Simulation summary

Crystal & Symmetry & System & Theory & Remark & Result & experimental value \\
\hline
Mn2Al5 & R-3m & neutral Al vacancy (14-fold site), 28-atom cell & r²SCAN & - & DOS within ~0.4 eV of EF 0.629 states/eV per atom & - \\
orthorhombic Cs₂AgNbS₄ & Fddd & - & PET-OMat-S (machine-learned potential) & - & volume 34 A^3/atom & volume 32.21 Å³/atom (diffraction) \\
NbO2I & Pnma & sheet, 1 layer & r²SCAN+D3(BJ) & - & electron affinity (EA) 4.8 eV & - \\
tetragonal Ta₂MnFe & P4/mmm & - & r²SCAN & - & volume 14 A^3/atom & - \\
tetragonal LaZr₂Ir₂ & I4/mmm & (100) facet, 6.8 Å thick film & PET-OMAD-S (machine-learned potential) & - & E_surf 1.6 J m⁻² & - \\
tetragonal HfZr₃VN₅ & I4mm & (110) facet, 4.5 Å thick film & r²SCAN & not the ground state & theoretical band gap Eg 0.0 eV & - \\
tetragonal Y₂SiSe & I4₁/amd & - & MS0 & doubtful: it includes the strain energy of another functional's geometry & formation enthalpy -1.4 eV per atom & - \\
tetragonal DyNiSb₂ & P4/nmm & - & HISS & - & magnetic moment 1.3 μ_B/atom & - \\
Au8CuGe2 & C2/m & - & r²SCAN & - & frequency of the lowest Γ-point optical mode (negative values denote imaginary frequencies) 24.35 cm^-1 & - \\
rhombohedral GdZnPO & R3̄m & (112̄0) facet, 3.9 Å thick film & r²SCAN & - & E_surf 1.0 J m⁻² & - \\
ThNI & P4/nmm & sheet, 3 layers & rev-vdW-DF2 & - & electron affinity (EA) 3.4 eV & - \\
hexagonal Nb₃MoN₄ & P6̄m2 & neutral vacancy on the nitrogen sublattice (V_N) (next to 3 Mo and 3 Nb), 32-atom supercell & r²SCAN+SOC & - & DOS within ~0.4 eV of EF 0.330 states/eV per atom & - \\